Simulation summary

Crystal; Symmetry; Theory; Computed energy band gap [eV]; experiment
ThSe₂; P-3m1; G0W0 with spin-orbit coupling; 3.32; -
V₂O₅; C2; HSE06; 2.80; V2O5 (orthorhombic layered (Pmmn)): optical gap = 2.38 eV (optical reflectance)